Compound & Symmetry & System & Functional & Volume [Å³ per atom] & lab value \\
\hline
CdBe4SSe4 & R3m & - & DFT-r2SCAN & 18.7 & - \\
CO2 & P42/mnm & at 2 GPa & vdW-DF3-opt1 & 11.8 & CO2 (Pa-3) at ambient pressure: volume 14.82 Å³/atom (150 K, diffraction) \\
monoclinic Cu2GeS3 & Cc, no. 9 & -3% (100) biaxial strain & SevenNet-0 (machine-learned potential) & 18.2 & - \\
NbMoSeTe3 & P-6m2 & - & rev-vdW-DF2 & 24.6 & - \\